Calculated properties

Si₂GeO₆ in C222, no. 21 / GLLB-SC / calculated VBM–CBM gap: 7.81 eV
Co₂CO in P6̄m2, no. 187, on the lattice of Cr2CO / PBEsol+U / density of states within about 0.2 eV of the Fermi energy: 0.279 states/eV per atom / average v_F: 3.840 10⁵ m/s / spin polarisation of the electronic states near the Fermi level: 25.40 % / largest single-site spin moment (m_max): 1.871 μ_B
ScSbSeTe₂ in Cm, no. 8 / DFT (LDA) / calculated VBM–CBM gap: 0.44 eV
Tl3ClBr2 in P-6m2, -1.2% biaxial strain in the (0001) plane / PET-MAD-S 1.6 (machine-learned potential) / volume per atom: 35.4 Å3/atom
epsilon-GaTe in P-6m2 / GW (G0W0@PBEsol) / calculated minimum direct band gap: 1.134 eV [observed: GaTe (P63/mmc): smallest direct gap 1.45 eV (film, optical transmission)]
CuInW₂O₈ in C2/c, no. 15, +2.4% biaxial strain in the (100) plane / DFT-PBEsol / calculated minimum direct band gap: 0.691 eV
Ga₂AlPAs₂ in C2, no. 5, +0.75% biaxial strain in the (001) plane / GFN1-xTB (tight binding) / strain energy: 0.731 meV per atom / mean biaxial stress (tension positive): 0.656 GPa
Li₂InGaO₄ in P2/m, no. 10 / MACE-MPA-0 (machine-learned potential) / formation energy: -1.94 eV/atom
In2Al4N3As3 in Cm / DFT-r2SCAN / volumetric mass density: 4.790 g/cm3 / average nearest-neighbor distance: 2.072 Å / a-axis length: 12.07 Å / unit-cell parameter b: 3.703 Å / lattice constant c: 10.42 Å / cell angle beta (conventional cell): 115.9 °
MgCdAlGa₃Se₈ in R3m, no. 160 / MACE-MPA-0 (machine-learned potential) / volume per atom: 23.5 Å3/atom
CuRu₃ in R3̄m, no. 166 / DFT-PBEsol (remark: doubtful) / average v_F: 4.984 10⁵ m/s
Sc₆AlN₇ in C2/m, no. 12 / DFT-PBE / calculated VBM–CBM gap: 0.21 eV
SnSi2Ge3 in Imm2, -2% uniaxial strain along [010] / DFT-HSE06 / calculated VBM–CBM gap: 0.84 eV
MnCu3 in Pm-3m / DFT-PBE (remark: not the ground state) / volumetric mass density: 7.979 g/cm3 / average nearest-neighbor distance: 2.624 Å / a-axis length: 3.711 Å / average distance from the Mn site to its 12 nearest neighbors: 2.624 Å
Ga₂AsP in P3m1, no. 156 / DFT-PBEsol / a-axis length: 3.922 Å / lattice constant c: 19.22 Å / volumetric mass density: 4.772 g/cm3 / average nearest-neighbor distance: 2.386 Å
Hg3SeTe2 in P-3m1 / revPBE (remark: doubtful) / density of states within about 0.2 eV of the Fermi energy: 0.504 states/eV per atom